Computed values

hexagonal BiBr₃ (P6₃/m, No. 176)
functional: r²SCAN+D4
calculated VBM–CBM gap: 2.96 eV

orthorhombic La₃NS₃ (Pnma, No. 62), start: r²SCAN
functional: GW (G0W0@r²SCAN)
calculated VBM–CBM gap: 2.36 eV

tetragonal GaVRu₂ (P4/mmm, No. 123)
functional: r²SCAN
calculated VBM–CBM gap: 0.00 eV

tetragonal CaC₂O₄ (P4₂/mnm, No. 136)
functional: HSE
calculated VBM–CBM gap: 5.33 eV

wurtz-stannite FeCu₂SiS₄
functional: HSE
calculated VBM–CBM gap: 2.51 eV

tetragonal MnNiTeO₆ (P4₂nm, No. 102)
functional: HSE
calculated VBM–CBM gap: 1.79 eV

Cr2OF5 (C2)
functional: r²SCAN+U
calculated VBM–CBM gap: 0.83 eV

SbSeI (R-3m)
functional: HSE
calculated VBM–CBM gap: 1.07 eV
experiment: SbSeI (SbSI type, Pnma): band gap = 1.61 eV

orthorhombic PbSrO₃
functional: an optimally tuned hybrid with spin-orbit coupling
calculated VBM–CBM gap: 1.64 eV
experiment: band gap = 1.76 eV (optical)

monoclinic fergusonite NbLuO₄
functional: r²SCAN+rVV10
calculated VBM–CBM gap: 4.06 eV

orthorhombic AcAsTe (Pnma, No. 62)
functional: r²SCAN+rVV10
calculated VBM–CBM gap: 0.25 eV

rhombohedral Er₄Ba₃O₉ (R32, No. 155)
functional: HSE
remark: 4f levels left out
calculated VBM–CBM gap: 4.83 eV